First-principles data

Crystal; Symmetry; System; Method; Result; observed
WC-type TaC; P-6m2; -; DFT-PBE; "density of states N(E) averaged over approximately EF ± 0.2 eV 0.839 states/eV per atom; average Fermi velocity 3.635 10⁵ m/s; E − E(P6̄2m) -82.01 meV atom⁻¹"; -
hcp Cu; -; -; MEAM (force field); mean atomic volume 11.8 Å³ per atom; Cu (Fm-3m): volume 11.81 Å³/atom (diffraction)
TlAs; Pm3̄m; -; DFT-PBEsol; "crystallographic density Dx 10.02 g cm⁻³; average nearest-neighbor distance 3.110 Å; lattice constant a 3.591 Å; mean distance between the arsenic site and the 8 closest atoms 3.110 Å"; -
TaCu; C2/m; +2% biaxial strain in the (010) plane; DFT-PBE; mean atomic volume 15.8 Å³ per atom; -